Experimentally, KNaSnF6 (Pna21) has a volume of 15.98 Å³/atom (diffraction). According to r²SCAN, KNaSnF6 (space group P312, no. 149) has a mean atomic volume of 17.2 Å3/atom.
According to r2SCAN+rVV10, Na3Pa2NpTe6 (space group C2/m, no. 12) has a mean atomic volume of 31.7 Å3/atom.